First-principles data

formula & space group & system & method & remark & volume [Å³ per atom] & experiment \\
\hline
InGa$_3$AlSb$_5$ & Cm & +1.5% uniaxial strain along [1-100] & PET-MAD-S 1.6 (machine-learned potential) & - & 30.4 & - \\
C14 Laves phase URe$_2$ & - & +1% uniaxial strain along [0001] & DFT (r2SCAN) & - & 17.9 & unstrained URe2 (P63/mmc): volume 18.24 Å³/atom (diffraction) \\
Ca$_6$In$_2$O & Fm$\bar{3}$m & +1% biaxial strain in the (110) plane & DFT (r2SCAN) & - & 27.8 & - \\
Zr$_2$AgAuHg$_4$ & Amm2 & - & DFT (r2SCAN) & - & 20.3 & - \\
Hg$_2$Cd$_3$Te$_5$ & R3m & - & DFT (PBEsol) & - & 34.4 & - \\
In$_2$Al$_4$As$_5$Sb & P3m1 & - & DFT (r2SCAN) & - & 25.7 & - \\
Sn2Pb2SeTe3 & Cmmm & at 1 GPa & DFT (PBEsol) & - & 30.5 & - \\
AsTe$_2$ & C2/m & -1% uniaxial strain along [100] & rev-vdW-DF2 & - & 30.6 & - \\
BaAg$_2$SiO$_3$Se & Cmm2 & - & MACE-MPA-0+D3(BJ) (machine-learned potential) & doubtful: it relaxed to a cell whose proportions differ from the given one's by over 8% & 17.5 & - \\
Nb5W4 & P-3m1 & - & OFR2 & - & 16.7 & - \\
BaCdPCl & R3m & - & DFT (PBEsol) & - & 29.0 & - \\
CsScS$_2$ & P6$_3$/mmc & - & DFT (r2SCAN) & - & 26.0 & - \\
Bi3S4 & C2/m & - & r2SCAN+rVV10 & - & 26.0 & - \\
L12 VCo$_3$ & - & +0.8% biaxial strain in the (001) plane & MEAM (force field) & - & 11.3 & unstrained VCo3 (P6/mmm): volume 11.21 Å³/atom (diffraction) \\
Ga$_7$AlAs$_2$Sb$_6$ & Pm & +2.4% biaxial strain in the (001) plane & DFT (r2SCAN) & - & 28.1 & - \\
MoIr & R$\bar{3}$m & - & MS0 & - & 14.5 & MoIr (Pmma): volume 14.64 Å³/atom (diffraction) \\
CaYPd4Si2P2 & P4mm & - & PET-OMat-S (machine-learned potential) & - & 17.1 & - \\
Ca$_6$Mg$_2$CN & P4/mmm & at 2 GPa & optPBE-vdW & - & 25.1 & - \\
SnPtS$_4$ & P2/c & - & DFT (PBEsol) & - & 21.8 & - \\
HgScAlSe$_2$Te$_2$ & C2 & - & DFT (r2SCAN) & - & 31.5 & - \\
HfTi$_2$PdNi$_3$As$_4$ & Pm & - & HSE03 & - & 15.5 & - \\
Zr$_4$AgIn$_3$ & P4/mmm & - & SevenNet-0 (machine-learned potential) & - & 21.9 & - \\
V$_7$Ir & Im$\bar{3}$m & - & hybrid DFT (HSE06) & - & 13.0 & - \\
SiGeO$_4$ & I$\bar{4}$ & - & DFT (r2SCAN) & - & 15.3 & - \\